Calculated properties

r²SCAN+D3(BJ) gives TiPt3Se8 in C2/m (+2.4% equibiaxial strain in (100)) a cell volume per atom of 21.7 Å3/atom.

PBE gives MgZnGe2O6 in Cm a cell volume per atom of 11.5 Å3/atom.

PBE predicts that aluminum nitride in P-6m2 has a cell volume per atom of 9.0 Å3/atom. Experimentally, AlN (P63mc) has a volume of 10.43 Å³/atom (diffraction).

LDA predicts that TaCrC2 in R-3m has a cell volume per atom of 9.4 Å3/atom.

PBE predicts that W2MoGeSi5 in Cm (+1.5% uniaxial strain along [001]) has a cell volume per atom of 14.1 Å3/atom.

PET-MAD-S 1.6 (machine-learned potential) gives BaSrHf2O6 in P4/mmm (P4/mmm order with 67% unlike pairs) a cell volume per atom of 14.2 Å3/atom.

optB88-vdW gives TiW2MoS8 in P3m1 (+1.5% uniaxial deformation along [11-20]) a cell volume per atom of 18.6 Å3/atom.

PBEsol predicts that Hf3Mo3Sn2 in R32 has a cell volume per atom of 18.3 Å3/atom.

PBE gives KScZr2O6 in Pmm2 a cell volume per atom of 14.5 Å3/atom.

MACE-MPA-0 (machine-learned potential) gives ScZnInO4 in R3m (+0.75% biaxial strain in the (11-20) plane) a cell volume per atom of 13.2 Å3/atom.

EAM (force field) gives PtCu5 in P-3m1 a cell volume per atom of 12.2 Å3/atom.

MEAM (force field) gives PtCu4 in R-3m (+0.5% biaxial strain in the (0001) plane) a cell volume per atom of 12.8 Å3/atom.